Computed values

formula & symmetry & system & theory & theoretical band gap [eV] & observed \\
\hline
In₅P₃Sb₂ & I-4m2, tetragonal & (100) slab, 8.7 Å slab & PBE+D3 & 0.8 & - \\
HInO₂ & Pmn2₁, orthorhombic & (100) slab, 4.9 Å slab & PBE0@PBE & 4.0 & HInO2 (Pmn21): optical gap = 3.7 eV (at an unstated temperature, by diffuse reflectance, on a powder) \\